DFT results

formula, symmetry, case, theory, result, measured
CaZrO3, P3m1, -1% biaxial strain in the (0001) plane, LDA (VWN), calculated band gap 3.57 eV, -
orthorhombic magnesium germanium nitride, Pna2_1, -1.5% biaxial strain in the (001) plane, HSE06@PBE, calculated min. direct gap 4.058 eV, "MgGeN2 (Pna21): band gap 4.28 eV (film, optical transmittance)"